Pt3Cu2 in P4/m
functional: r2SCAN+SOC
remark: doubtful: it includes the strain energy of another functional's geometry
formation enthalpy: -0.1 eV/atom

AgZnVO4 in I-4
functional: r²SCAN
formation enthalpy: -1.8 eV/atom

Eu2CN2Cl2 in C2/m
functional: PBEsol
formation enthalpy: -1.6 eV/atom

In4Ga3Te6Se in P-1
functional: optB86b-vdW
remark: doubtful: it includes the strain energy of another functional's geometry
formation enthalpy: -0.3 eV/atom

Ta5Sn in Cmmm
functional: PET-OMat-S (machine-learned potential)
formation enthalpy: 0.0 eV/atom

La2Lu2Te2SeS in P2/m
functional: r²SCAN
formation enthalpy: -1.8 eV/atom

Cu5Al2 in R-3m
functional: PBEsol
formation enthalpy: 0.0 eV/atom

Sr2PtI in P21/m
functional: MACE-MPA-0 (machine-learned potential)
formation enthalpy: -1.2 eV/atom

Sc2Pd3Au4 in C2/m
functional: BLYP
remark: doubtful: it includes the strain energy of another functional's geometry
formation enthalpy: -0.6 eV/atom

Cd3ZnS2Te2 in P3m1
functional: MACE-MPA-0+D3(BJ) (machine-learned potential)
formation enthalpy: -0.5 eV/atom

IrPt2PdSi4 in Pm
functional: PBEsol
formation enthalpy: -0.7 eV/atom

Ag2CuPS4 in Aem2
functional: HSE06
formation enthalpy: -0.3 eV/atom

Mo8Cr in I4/mmm
functional: PET-OMat-S (machine-learned potential)
formation enthalpy: 0.0 eV/atom

Ir2InGa in P4/mmm
functional: HSE06
remark: doubtful: it includes the strain energy of another functional's geometry
formation enthalpy: -0.4 eV/atom

LaTaN2O in Fmmm
functional: MACE-MPA-0 (machine-learned potential)
formation enthalpy: -2.0 eV/atom

TaCuGe in Pnma
functional: HSE06
remark: doubtful: it includes the strain energy of another functional's geometry
formation enthalpy: -0.3 eV/atom

La3Al3TlSn2 in Cm
functional: r²SCAN
formation enthalpy: -0.6 eV/atom

Cr2CuC in Pmmn
functional: r2SCAN-L
remark: doubtful: it includes the strain energy of another functional's geometry
formation enthalpy: 0.2 eV/atom

Nb3Se2 in I4/mmm
functional: optB88-vdW
formation enthalpy: -0.6 eV/atom

Yb2PdPt5 in I4/mmm
functional: PBEsol
formation enthalpy: -0.7 eV/atom

Sr4SbBr5 in C2/m
functional: PBEsol
formation enthalpy: -2.0 eV/atom

Cu2SnTe3 in Imm2
functional: MS-B86bl
remark: doubtful: it includes the strain energy of another functional's geometry
formation enthalpy: -0.1 eV/atom
lab value: Cu2SnTe3 (phase not stated): formation enthalpy -118.7 kJ/mol (298 K, EMF)

eta-trimanganese dinitride
functional: r²SCAN
remark: not the ground state
formation enthalpy: -0.4 eV/atom
lab value: formation enthalpy -194 kJ/mol (give or take 0.016, for the composition Mn₃N₁.₉₅, by oxide melt solution calorimetry)

Ca3Ag2AuPSb2 in Amm2
functional: PET-OMat-S (machine-learned potential)
formation enthalpy: -0.7 eV/atom